SnGe2Si3N8 in C2/m, +3.6% uniaxial strain along [100]
functional: GGA-PBEsol
lowest optical phonon at the zone centre (negative if imaginary): 101.4 cm⁻¹

Y₅Fe₄Si₆ in Immm, no. 71
functional: GGA-PBE
volume: 18.0 Å³ per atom

Pt3NiGeSi3 in Pm, at 16 GPa
functional: GGA-PBE
volume: 13.8 Å³ per atom

Na3SbS4 in I-43m
functional: r²SCAN
formation energy: -0.95 eV per atom

wurtzite zinc sulfide in P6₃mc, no. 186, [112̄0] axis strained uniaxially by -1.2%
functional: PBEsol+D3(BJ)
volume: 19.0 Å³ per atom
experimental value: unstrained ZnS (P63mc): volume = 19.81 Å³/atom (diffraction)

Hf₈C₅ in R3̄m, no. 166, (0001) biaxial strain, ε = -1%
functional: GGA-PBEsol
density of states within about 0.4 eV of the Fermi level: 0.410 states/eV per atom
energy relative to the unstrained cell: 4.264 meV/atom
mean in-plane stress, positive in tension: -4.296 GPa

2H-tin disulfide in P3̄m1, no. 164, [11̄00] axis strained uniaxially by -2.4%
functional: HSE06@PBE
calculated smallest direct gap: 2.673 eV
experimental value: unstrained SnS2 (P-3m1): smallest direct gap = 2.88 eV (optical measurement)

PtSeTe in P3m1, no. 156
functional: optB88-vdW
volume: 24.1 Å³ per atom

beta-Si3N4 in P63/m, -0.5% uniaxial strain along [0001]
functional: GGA-PBE
electron effective mass: 0.50 electron masses
experimental value: Si3N4 (amorphous): electron mass = 0.5 m_e (film, approximate value)

PbGeCTe in P3m1
functional: rev-vdW-DF2
volume: 21.7 Å³ per atom

manganese (Mn) in Fm3̄m, no. 225
functional: GGA-PBEsol
density: 8.816 g/cm³
mean distance to the nearest neighbour: 2.446 Å
lattice constant a: 3.459 Å
mean distance from the Mn site to its 12 nearest neighbours: 2.446 Å
experimental value: Mn (α, A12, I-43m): density = 7.43 g/cm³ (293 K)

ZrW₂N₃ in P3̄m1, no. 164
functional: GGA-PBEsol
formation energy: -0.66 eV per atom

NbW3S8, sheet, +2.4% uniaxial strain along a shortest lattice vector
functional: GGA-PBEsol
work function: 5.83 eV

AuBiCl₄ in Cmmm, no. 65
functional: SevenNet-0 (machine-learned potential)
remark: doubtful: it includes the strain energy of another functional's geometry
formation energy: -0.70 eV per atom

iridium diselenide (IrSe₂) in P4₂/mnm, no. 136
functional: GGA-PBEsol
density of states within about 0.2 eV of the Fermi level: 1.133 states/eV per atom

InSc3N4 in P-6m2
functional: PBE+D3(BJ)-ATM
electron effective mass: 0.26 electron masses

YPaO₄ in I4₁/amd, no. 141, (001) biaxial strain, ε = +1.5%
functional: r²SCAN
lattice constant a: 5.448 Å
lattice constant c: 10.63 Å
density: 8.081 g/cm³
mean distance to the nearest neighbour: 2.316 Å
shortest distance from Pa to its first shell of neighbours: 2.304 Å
longest distance from Pa to its first shell of neighbours: 2.304 Å

tetragonal BaNi₂As₂, (001) biaxial strain, ε = +0.75%
functional: GGA-PBEsol
density of states at the Fermi level: 0.734 states/eV per atom
energy relative to the unstrained cell: 0.463 meV/atom
mean in-plane stress, positive in tension: 0.643 GPa

tungsten trioxide (WO₃) in Cmcm, no. 63, [100] axis strained uniaxially by -2%
functional: GGA-PBE
remark: doubtful
mean distance to the nearest neighbour: 1.811 Å
shortest distance from O to its first shell of neighbours: 1.780 Å

Sc₃GaO₆ in R3, no. 146
functional: RPBE
calculated band gap: 4.32 eV

Pb₂SSe in Amm2, no. 38
functional: rVV10
formation energy: -0.58 eV per atom

B1 silver chloride, (111) biaxial strain, ε = +1.6%
functional: MACE-MPA-0 (machine-learned potential)
remark: without LO-TO splitting
highest zone-center phonon: 87 cm⁻¹
experimental value: unstrained AgCl (Fm-3m): highest zone-centre phonon = 105 cm⁻¹ (290 K, far-infrared reflection)

L11 PtCu in R3̄m, no. 166, [0001] axis strained uniaxially by +1%
functional: optB86b-vdW
density of states within about 0.2 eV of the Fermi level: 0.426 states/eV per atom
mean Fermi velocity: 7.464 10⁵ m/s

LuCo3P2 in P6/mmm
functional: PET-OMat-S (machine-learned potential)
lowest optical phonon at the zone centre (negative if imaginary): 73.43 cm⁻¹